TM predicts that calcium on the cadmium site in cinnabar CdTe (substitution level 1/12) has a computed largest spacing between adjacent energy levels near the Fermi level of 0.751 eV and a computed highest occupied to lowest unoccupied eigenvalue gap of 0.751 eV. In the lab, undoped CdTe (cubic, F-43m) shows a band gap of 1.44 eV (direct).
DFT-HSE06 predicts that neutral interstitial manganese in PbSb2O6-type MnSb₂O₆ (27-site supercell) has a computed largest spacing between adjacent energy levels near the Fermi level of 1.547 eV, a computed highest occupied to lowest unoccupied eigenvalue gap of 1.547 eV, a total magnetic moment per cell of 20 Bohr magnetons and a highest spin magnetic moment among all atomic sites of 4.586 Bohr magnetons. Measurements on MnSb2O6 (P321) find a band gap of 1.78 eV (nanostructure, photoacoustic spectroscopy).
DFT-HSE06 gives bromine on the phosphorus site in ordered chalcopyrite ZnSnP₂ (substitution level 1/16) (remark: doubtful: this method may have relaxed the cell to another structure than the given one) a computed largest spacing between adjacent energy levels near the Fermi level of 1.170 eV and a computed highest occupied to lowest unoccupied eigenvalue gap of 1.170 eV. In experiments on undoped ZnSnP2 (chalcopyrite, I-42d), the band gap is 1.66 eV (at Γ).
DFT-HSE06 gives Rb₂CdSe₂O₆ (R-3m, #166) a computed largest spacing between adjacent energy levels near the Fermi level of 5.300 eV and a computed highest occupied to lowest unoccupied eigenvalue gap of 5.300 eV. In experiments on Rb2CdSe2O6 (R-3m), the band gap is 4.75 eV (powder, UV-vis diffuse reflectance).